Relaxed structures from a DFT study of Cr on Cu's site in Cu2O (Pn-3m)

They can include metastable forms and reference structures, such as a clean host or a free molecule. Learned potentials proposed many of the starting structures, and made any amorphous part.

A periodic cell (CrCu35O18, charge +3, net moment 2 μB), relaxed in HSE06 with forces of up to 0.19 eV/Å left:
54
Lattice="0 -4.2466 -8.4931 -8.4931 0 4.2466 -4.2466 8.4931 0" pbc="T T T"
Cr -0.003 -4.244 -8.49
O -3.214 1.096 -7.477
Cu -4.222 -2.133 -6.412
Cu -6.364 0.007 -6.371
Cu -2.16 0.036 -6.399
Cu -4.246 2.181 -6.432
Cu -6.328 4.241 -6.427
O -5.265 -1.053 -5.342
O -1.092 -1.031 -5.345
O -9.552 3.229 -5.275
O -5.278 3.216 -5.33
Cu -2.132 -2.07 -4.252
Cu -4.241 0.012 -4.275
Cu -6.319 2.131 -4.273
Cu -10.657 2.191 -4.251
Cu -6.315 -2.096 -4.248
Cu -8.457 0.002 -4.23
Cu -8.46 4.273 -4.22
Cu -4.213 4.258 -4.243
O -7.391 1.1 -3.209
O -3.213 1.076 -3.212
O -7.382 5.333 -3.176
O -7.356 -3.128 -3.134
Cu -6.359 0.005 -2.153
Cu -2.175 -0.023 -2.159
Cu -8.444 -2.067 -2.098
Cu -4.237 -2.118 -2.134
Cu -8.455 2.135 -2.124
Cu -4.281 2.11 -2.126
Cu -6.364 4.235 -2.107
Cu -10.559 4.275 -2.082
Cu -4.282 6.313 -2.146
O -5.346 -1.095 -1.078
O -5.375 7.375 -1.115
O -5.337 3.147 -1.04
O -9.52 3.172 -1.041
Cu -8.515 -0.008 -0.008
Cu -4.265 -0.033 -0.038
Cu -10.612 2.127 0
Cu -6.402 2.102 0.026
Cu -2.079 2.057 0.008
Cu -4.275 4.244 -0.018
Cu -8.505 4.252 0.03
Cu -10.608 6.317 -0.01
Cu -6.418 6.348 -0.001
O -3.184 1.015 1.025
O -7.458 1.029 1.086
O -11.635 5.282 1.093
O -7.465 5.31 1.096
Cu -6.41 0.007 2.182
Cu -8.49 2.067 2.184
Cu -10.576 4.212 2.155
Cu -8.514 6.382 2.161
O -9.521 3.15 3.234
